Calculated properties

Formula & Space group & expt. & Functional & Remark & Result \\
\hline
cristobalite-type BPO4 & I-4 & - & PBE0 & - & computed min. direct gap 10.41 eV \\
tetragonal Na3SbS4 & P-421c & - & HSE06+D3 & - & highest Γ-point phonon frequency including LO-TO splitting 422 cm-1 \\
herzenbergite (tin monosulfide) & - & formation enthalpy = -110 kJ/mol, or -0.57 eV/atom (298 K, thermochemical tables) & DFT (PBE) & - & ΔH_f -0.46 eV per atom \\
P2Se5 & P21/c & - & r2SCAN+D4 & - & computed electronic band gap 1.40 eV \\
silicon tetraiodide & Pa-3 & - & B3LYP & it relaxed far from the starting structure & computed min. direct gap 4.37 eV \\
indium nitride & - & InN (P63mc): C33 = 265 GPa (film, grazing-incidence inelastic x-ray scattering), C44 = 55 GPa (film, grazing-incidence inelastic x-ray scattering), C66 = 58 GPa (film, grazing-incidence inelastic x-ray scattering) & HSE06+D3 & - & elastic constant C33 244 GPa; elastic constant C44 54.5 GPa; elastic constant C66 60.0 GPa \\
rock-salt strontium oxide & - & zone-centre TO phonon = 227 cm⁻¹ & revPBE & - & TO phonon frequency at Γ 177 cm-1 \\
β-GaS & P63/mmc & bulk modulus = 37 GPa & LAK & - & incompressibility 44 GPa \\
BaTm2ZnO5 & Pnma & volume = 13.57 Å³/atom (diffraction) & r2SCAN+D3 & - & V/N 13.2 Å^3/atom \\
fluorite cadmium fluoride & Fm-3m & highest zone-centre phonon = 315 cm⁻¹ (300 K, Raman scattering) & PBE+D3 & without LO-TO splitting & highest-frequency Γ mode without LO–TO splitting 296 cm-1 \\
aluminum chloride & C2/m & volume = 22.09 Å³/atom (diffraction) & optB86b-vdW & - & V/N 22.2 Å^3/atom \\
Eu3Sb4S9 & Pnma & - & DFT (PBEsol) & - & total magnetic moment per atom 1.29 Bohr magnetons per atom \\
tetragonal zircon bismuth vanadate & I41/amd & a = 7.3, c = 6.457 Å (powder) & vdW-DF-cx & - & a 7.312 angstrom; unit-cell parameter c 6.433 angstrom \\
rock-salt CrN & Fm-3m & Young's modulus = 400 GPa (B1-NaCl); CrN (Fm-3m): Poisson's ratio = 0.22 (film), C11 = 540 GPa (film, X-ray diffraction strain analysis of a polycrystalline coating) & SCAN & - & polycrystalline shear modulus G 205 GPa; polycrystalline Young's modulus E 496 GPa; Poisson's ratio of a randomly oriented polycrystal 0.207; elastic constant C11 646 GPa; elastic constant C12 99.7 GPa; elastic constant C13 99.7 GPa \\
KDP-type ammonium dihydrogen arsenate & - & - & vdW-DF-cx & - & computed min. direct gap 4.55 eV \\
Os & P63/mmc & longitudinal speed of sound = 5750 m/s (polycrystal, 293 K), transverse speed of sound = 3340 m/s (hcp), Debye temperature = 500 K (low-temperature value) & revTPSS & - & sound velocity, longitudinal 6.03 km/s; shear sound velocity 3.57 km/s; Debye temperature θ_D 490 K \\